Formula; Symmetry; Case; Functional; Remark; Result; expt.
BaFeSO₆; P312; -; TASK; -; largest spin moment on one atom 2.029 μB; -
Mg2Mn3O8; P63mc; -; PBEsol+SOC; -; "largest spin moment on one atom 2.738 μB; largest orbital moment on one atom, in size 0.020 μB"; -
Ba₂ScRuO₆; Fm3̄m; -; rMS-RPBEl; not the ground state; largest spin moment on one atom 1.949 μB; ordered moment 2.04 μB (for Ru, 3 K, neutron powder diffraction)
MoTlOCl₄; C2; -1.5% biaxial strain in the (100) plane; hybrid DFT (HSE06); -; largest spin moment on one atom 0.856 μB; -
Tl2VF6; Fm-3m; -; PBEsol+SOC; -; "largest spin moment on one atom 0.962 μB; largest orbital moment on one atom, in size 0.068 μB"; -
MoHgInF₆; P312; on the lattice of MoZnInF6; HISS; -; largest spin moment on one atom 2.002 μB; -
Cd2MnS3; P63mc; +3% biaxial strain in the (11-20) plane, other dimensions held; hybrid DFT (HSE06); not the ground state; "largest spin moment on one atom 4.583 μB; energy relative to the unstrained cell 17.39 meV/atom; mean in-plane stress, positive in tension 3.570 GPa"; -
rhombohedral BiFeO3; R3c; +1% biaxial strain in the (10-10) plane; DFT (LDA); -; largest spin moment on one atom 3.846 μB; unstrained BiFeO3 (R3c): ordered moment 3.75 μB (for Fe)
Ba₂LaRuO₆; R3̄; -; HISS; not the ground state; largest spin moment on one atom 1.977 μB; Ba2LaRuO6 (P-1): ordered moment 1.96 μB (powder, for Ru, neutron diffraction)
cesium hexafluoroosmate(V); R3̄; -1.5% uniaxial strain along [1-100]; GAM; -; "largest spin moment on one atom 2.206 μB; energy relative to the unstrained cell 0.127 meV/atom; uniaxial stress, positive in tension -0.072 GPa"; -
NaRuF₆; R3̄; +1% biaxial strain in the (0001) plane, other dimensions held; DFT (LDA); -; largest spin moment on one atom 2.029 μB; -
AgCr₂BiBr₈; I422; -; EV93; not the ground state; largest spin moment on one atom 3.704 μB; -
CsNdS₂; P6₃/mmc; -; DFT (PBEsol); -; largest spin moment on one atom 2.910 μB; -
V₂O₂IBr₃; P1; -; HISS; -; largest spin moment on one atom 0.862 μB; -
VSnS₃Se; P3m1; -; HSE06+D3(BJ); -; largest spin moment on one atom 1.650 μB; -
manganese orthovanadate; P1̄; -; r2SCAN+rVV10; -; largest spin moment on one atom 4.223 μB; Mn3V2O8 (Cmce): ordered moment 3.9 μB (for Mn, 3.04 K, neutron powder diffraction)
MoGaO₃; P2₁/m; -; HSE12s; not the ground state; largest spin moment on one atom 2.007 μB; -
Co₂GeS₄; I4̄2m; -; DFT (PBEsol); -; largest spin moment on one atom 1.093 μB; -
MnPdO₄; P1̄; -; r2SCAN+rVV10; -; largest spin moment on one atom 2.662 μB; -
ZnMn2SnO6; R3; -; mBEEF; -; largest spin moment on one atom 4.351 μB; -
Ca₂VO₃; Immm; -1.6% uniaxial strain along [010]; HISS; -; "largest spin moment on one atom 2.462 μB; energy relative to the unstrained cell 2.811 meV/atom; uniaxial stress, positive in tension -4.696 GPa"; -
corundum-type vanadium(III) oxide; -; -; HSEsol; -; largest spin moment on one atom 1.657 μB; ordered moment 1.2 μB (for V)
BaIrAsO6; P312; -; hybrid DFT (HSE06); -; largest spin moment on one atom 1.008 μB; -
AgMnInS₃; P1; -; DFT (PBEsol); -; largest spin moment on one atom 3.956 μB; -